LDA run on 2H-VTe2 finished: average volume per atom = 23.3 A^3/atom [observed: VTe2 (C2/m): volume 24.47 Å³/atom (diffraction)]
TPSSh run on yttrium silver selenide (YAgSe2) (C2/m), +3% biaxial strain in the (100) plane, other dimensions held finished: theoretical electronic band gap = 2.47 eV
r2SCAN run on Ni2SbAsO8 (Imm2) finished: crystallographic density Dx = 6.213 g/cm^3, average nearest-neighbor distance ⟨dNN⟩ = 1.864 Å, a = 6.317 Å, lattice parameter b = 6.384 Å, unit cell dimension c = 5.860 Å, mean distance d_avg of the 6 nearest atoms from the As site = 1.851 Å
HSE06+BSE run on TlAlPo2 (I4/mcm), +1.5% biaxial strain in the (001) plane finished: optical transition energy (median) = 3.007 eV
PET-OMAD-S (machine-learned potential) run on zinc sulfide (ZnS) (P3m1), -2.4% biaxial strain in the (11-20) plane, other dimensions held finished: E(ε) − E(0) = 12.85 meV per atom, average in-plane stress (tensile positive) = -4.687 GPa
PBEsol run on intermetallic YHfPt2 (P4/mmm) finished: average volume per atom = 19.4 A^3/atom
PBEsol run on intermetallic Hf5Rh (C2/m) finished: average volume per atom = 19.7 A^3/atom
PBEsol run on sodium lithium rhodium telluride (NaLi2Rh3Te6) (R-3) finished: min. optical phonon freq. at Γ (imag. as negative) = 70.03 cm-1
PET-OMat-S (machine-learned potential) run on Ni2CuAl4 (I4/mmm) finished: average volume per atom = 13.6 A^3/atom
r2SCAN run on scandium indium selenide (ScInSe3) (P2/m) finished: hole effective mass mh* harmonically averaged over directions = 0.703 mₑ
M06-2X run on BaAu2GeS2Se2 (P2_12_12) finished: theoretical electronic band gap = 3.73 eV
r2SCAN run on In3BP4 (Amm2) finished: formation energy per atom = -0.10 eV/atom